At the GW (G₀W₀@r2SCAN) level, MgCd6ZnS8 (P-42m) (at 2 GPa) shows a calculated minimum direct band gap of 2.735 eV.
According to HSE06, Ag2Li2TiS4 (I-42m, tetragonal) (uniaxial strain ε = +2% along [001]) has a calculated minimum direct band gap of 3.240 eV and a median optical excitation energy of 5.953 eV.
According to PBEsol+U, Ca2TiSnO6 (Fm-3m, cubic) (lattice fixed to that of Pb2TiSnO6) has a calculated minimum direct band gap of 3.045 eV.
At the RS-DDH level, C24H16F4I2N2 (P-1, triclinic) shows a calculated minimum direct band gap of 5.338 eV.
According to HSE06+D3, GaBiS (C2/m, monoclinic) (under biaxial strain of +0.5% in the (100) plane) has a calculated minimum direct band gap of 0.801 eV, a strain energy per atom of 0.171 meV/atom and an avg. in-plane stress (+ = tension) of 0.269 GPa.
According to PBE0, CsGeTaS5 (P-1, triclinic) has a calculated minimum direct band gap of 2.565 eV.
In the lab, unstrained SiO2 (P42/mnm) shows an optical gap of 8.75 eV (single crystal, 290 K, optical absorption threshold). According to DD-r2SCANH, keatite (SiO2) ([001], [110] shear strain component = +3.6%) has a calculated minimum direct band gap of 10.24 eV.
At the DSH level, Cs2TiI3Cl3 (Fmm2) shows a calculated minimum direct band gap of 3.357 eV.
At the HSE06 level, PbCdF4 (P4/mmm) (at 15 GPa) shows a calculated minimum direct band gap of 5.373 eV.
According to HSE06+D3, C14H4Te12 (P21) has a calculated minimum direct band gap of 1.312 eV and a harmonic mean of the directional hole effective masses of 0.844 m_0.
According to MS2, ZrRuFeSn (F-43m) (on the lattice of ZrRuFeGe) has a calculated minimum direct band gap of 0.686 eV.
At the SG4 level, Mg2Ta2O7 (C2/m, monoclinic) shows a calculated minimum direct band gap of 3.985 eV.
According to PBE0, YLuO3 (Pnma, orthorhombic) has a calculated minimum direct band gap of 6.815 eV.
According to r2SCAN, beta-Al2TiO5 (Cmcm) (+2.4% biaxial strain in the (001) plane, other dimensions held) has a calculated minimum direct band gap of 3.589 eV.
At the HSE06+D3 level, PS2 (C2/m) shows a calculated minimum direct band gap of 1.738 eV.
As measured, unstrained LuVO4 (I41/amd) has a band gap of 3.8 eV (single crystal). According to DD-RSH-CAM, scheelite LuVO4 ((001)-plane biaxial strain: +1.6%, cell clamped out of plane) has a calculated minimum direct band gap of 5.521 eV.